DFT results

formula, symmetry, case, functional, remark, result, experimental value
Sc₃BiTe₂, Immm, "(001) surface plane, 6.2 Å film", DFT-r2SCAN, -, computed band gap 0.00 eV, -
AgZnHgGaS₂Se₂, Cm, -, B1WC, -, computed band gap 1.02 eV, -
CaLaCuTe₃, P2₁/m, "(010) surface plane, 8.6 Å film", DFT-r2SCAN, -, electron affinity (EA) 3.18 eV, -
MnAlSi, I4mm, "(110) surface, 10.6 Å film", rVV10, -, net magnetic moment μ 0.26 μB per atom, -
Sn₄S₃Se₂Te₃, Cm, "substitutional Ga on the Sn site (GaSn) (next to 3 S, 2 Se and 1 Te), 1 in 8", DFT-PBEsol, -, substitution energy 0.07 eV, -
GaAl₂P₃, P6₃mc, "neutral P monovacancy (VP) (next to 3 Al and 1 Ga), 36-atom cell", WC, "doubtful: the moment doesn't fit the electron count, so bands are partly filled on this k-mesh", M_tot per cell 0.875 μ_B; highest spin moment of any atom 0.080 μ_B, -
Sc₂RhGa₈, P4/mmm, -, DFT-r2SCAN, -, lattice parameter a 4.154 Å; length of lattice vector c 10.74 Å, -
Cu2TiTe3, -, sheet, DFT-PBEsol, -, DOS within ~0.4 eV of E_F 0.345 states/eV per atom, -
Zr2AsN, P4/mmm, -, DFT-PBEsol, -, DOS within ~0.2 eV of E_F 0.425 states/eV per atom; average electron speed at the Fermi level 7.478 10⁵ m/s; G_VRH 90.08 GPa; VRH-averaged elastic modulus E 228.9 GPa; elastic stiffness coefficient c11 280.9 GPa; elastic stiffness coefficient c12 157.9 GPa, -
ordered Sr₀.₅Ca₁.₅Zn, P4/mmm, "(101) surface plane, 14.3 Å film", DFT-PBEsol, doubtful, DOS within ~0.2 eV of E_F 1.014 states/eV per atom, -
Cu₂CdSiS₄, Pmn2₁, "substitutional Bi on the S site (BiS) (site 1 of 3), 1 in 16", TASK, -, M_tot per cell 0.992 μ_B; highest spin moment of any atom 0.282 μ_B, -
PbO (lead(II) oxide), Pnma, "2D slab, 1 layer", vdW-DF, -, electron affinity (EA) 2.12 eV, -
ordered Mg₀.₅Zn₀.₅Ga₃, P4/mmm, "neutral Mg monovacancy (VMg), 32-atom cell, from the pure elements", AM05, doubtful: it includes the strain energy of another functional's geometry, E_form 0.61 eV, -
Ti5TaCo6, Cmmm, "(010) surface, 6.3 Å film", r2SCAN+rVV10, doubtful, electron work function 4.26 eV, -
TiNi₂Te₃, P2₁/m, "substitutional Hf on the Ti site (HfTi), 1 in 4", MVS, -, DOS within ~0.4 eV of E_F 0.797 states/eV per atom, -
K₂RuBr₆, C2/m, "(001) surface plane, 11.8 Å film", DFT-r2SCAN, -, net magnetic moment μ 0.22 μB per atom, -
NiPt, I4₁/amd, "(001) surface plane, 9.5 Å film", DFT-HSE06, -, computed band gap 0.00 eV, "bulk Pt0.5Ni0.5 (alloy, disordered fcc, Fm-3m): band gap 0 eV (a metal, no gap)"
Sn₂Ge₆Se₆TeS, Imm2, -, LAK, doubtful: it includes the strain energy of another functional's geometry, energy relative to the composition-weighted average of SnGe₃Se₃Te and SnGe₃Se₃S in their Amm2 forms 1.213 meV/atom, -
RbLi₂F₃, Immm, "(100) surface plane, 3.8 Å film", DFT-HSE06, -, specific surface energy 0.36 J m-2, -
Nb5VIrAu, Pmm2, -, DFT-PBEsol, -, formation energy from the elements -0.26 eV per atom, -
FePd₃Cu, Cmcm, -, DFT (LDA), -, DOS within ~0.2 eV of E_F 0.633 states/eV per atom; spin polarization near the Fermi level -49.14 %; highest spin moment of any atom 3.078 μ_B, -
Sc₆N₅, C2/m, "neutral N monovacancy (VN) (site 2 of 3), 33-atom cell, Sc-rich", MACE-MPA-0 (machine-learned potential), -, E_form 0.24 eV, -
SrTaNO₂, I4cm, "substitutional C on the N site (CN), 1 in 8", DFT-HSE06, doubtful, computed width of the largest electronic gap close to E_F 1.243 eV, "undoped SrTaNO2 (tetragonal perovskite, I4/mcm): band gap 2.1 eV (powder, diffuse reflectance)"
SrRh₄P₃, P4/mmm, "neutral Rh monovacancy (VRh), 32-atom cell", DFT-PBEsol, -, DOS within ~0.4 eV of E_F 0.418 states/eV per atom, -
LaAl₃O₆, C2/c, "(001) surface plane, 10.9 Å film", DFT-HSE06, -, computed smallest valence-to-conduction band gap at the same k-point 5.202 eV, -
NbSn₄S₆Se₄, P3m1, -, rVV10, -, DOS within ~0.4 eV of E_F 0.226 states/eV per atom, -
CaScCu₂Ga₂, P3̄m1, "(112̄0) surface plane, 4.3 Å film", r2SCAN+D3(BJ)-ATM, -, electron work function 3.72 eV, -
ZrOsAs, P31m, "substitutional Al on the As site (AlAs) (next to 6 Os and 3 Zr), 1 in 9", DFT-PBEsol, -, substitution energy -0.54 eV, -
Sc3InSi4O14, R-3m, -, DFT-r2SCAN, doubtful, orientationally averaged effective hole mass (harmonic average) 1.300 m_e, -
SrRuIr₂Ga₄, R3̄m, "substitutional Cu on the Ru site (CuRu), 1 in 4", MACE-MPA-0 (machine-learned potential), -, substitution energy 0.36 eV, -
Ag5Cu, -, "(010) film, about 8 Å thick ({11-20} on the underlying hexagonal axes), with Zn for the outermost Ag", DFT-r2SCAN, -, DOS within ~0.2 eV of E_F 0.325 states/eV per atom, -
YMn₄Al₈, I4/mmm, "substitutional Fe on the Mn site (FeMn), 25% Fe", PBEsol+DMFT, -, max. long-lived d moment (PM state) 2.348 μ_B; largest unscreened (instantaneous) d-shell local moment 2.822 μ_B, -